First-principles data

Ru2Co2Al7 in C2/m / MACE-MPA-0 (machine-learned potential) (remark: doubtful: it relaxed to a cell whose proportions differ from the given one's by over 8%) / heat of formation -0.49 eV atom⁻¹
beta-molybdenum digermanide in I4/mmm, +1.5% [100] uniaxial strain / vdW-DF-cx / calculated electronic band gap 0.00 eV [experiment: unstrained MoGe2 (phase not stated): band gap 0 eV (metallic, no gap)]
MoCu5 in P-62m, lattice fixed to that of MoNi5 / r2SCAN meta-GGA / electronic DOS in a window of about ±0.2 eV centered on the Fermi energy 0.406 states/eV per atom
In2Al5P3As4 in R3m, external pressure of 4 GPa / GGA-PBEsol / volume 22.1 A^3/atom
Hf2VS4Se2 in Cm / HSE06+D3(BJ) / maximum local spin moment 1.164 μ_B
Eu2H3Cl in P-3m1 / PBEsol+SOC / magnetization M 2.32 Bohr magnetons per atom
W2GaC in R-3m / MS2 / electronic DOS in a window of about ±0.2 eV centered on the Fermi energy 0.788 states/eV per atom / average electron speed at the Fermi level 3.609 10⁵ m/s
FeWS2Se2 in C2/m / r2SCAN meta-GGA / magnetization M 0.50 Bohr magnetons per atom
TaB (tantalum monoboride) in Fm-3m / DFT-LDA / calculated electronic band gap 0.00 eV [experiment: TaB (Cmcm): band gap 0 eV (a metal, no gap)]
Rh (metallic rhodium) in Fm-3m / r2SCAN meta-GGA / elastic stiffness c44 195.9 GPa / νH 0.259 / longitudinal wave velocity of the polycrystalline aggregate 6.336 km/s / transverse elastic wave velocity in the polycrystal 3.612 km/s / Debye temperature ΘD from the average sound velocity 498.7 K [experiment: C44 184.1 GPa (single crystal, 300 K), Poisson's ratio 0.26 (fcc, 298 K, annealed), longitudinal speed of sound 6190 m/s (fcc, 293 K), transverse speed of sound 3.64 km/s (polycrystal), Debye temperature 480 K (0 K)]
In3Ga2P4As in I-4m2 / GFN1-xTB (tight binding) / volume 24.7 A^3/atom
Pd8Mn in I4/mmm, spins ferromagnetic / GGA-PBEsol / lattice parameter a 8.202 Å / length of lattice vector c 3.863 Å / crystal density 11.58 g cm⁻³ / ⟨dNN⟩ 2.707 Å